DFT results

At the r²SCAN level, the (112̄0) face of lead metastannate (R3̄) (10.9 Å film) shows a theoretical bandgap of 3.27 eV. When bulk PbSnO3 (Fd-3m) is measured, the band gap is 2.8 eV (powder, UV-vis diffuse reflectance).
According to GGA-PBEsol, the (110) surface of MoCo3Al2 (P4/mmm) (3.9 Å film) has a theoretical bandgap of 0.00 eV.
According to HSE, Ag₂SiSe₃ (Cmc2₁) has a theoretical bandgap of 1.57 eV.
At the HSE level, the (001) face of CsYbI₃ (Pnma) (4.2 Å film) (remark: 4f levels left out) shows a theoretical bandgap of 4.06 eV.
According to HSE06+D3, LaBiO₂IBr (Imm2) has a theoretical bandgap of 2.78 eV.
According to HSE06@PBE, Ca₂ZnN₂ (I4/mmm) has a theoretical bandgap of 1.84 eV. As measured, it has a band gap of 1.6 eV (crystalline Ca2ZnN2, powder).
According to MS0, the (010) face of LaGaSe₂ (Pmc2₁) (11.6 Å film) has a theoretical bandgap of 0.63 eV.
According to r²SCAN, Pt₂Au₃Ag₂ (C2/m) has a theoretical bandgap of 0.00 eV.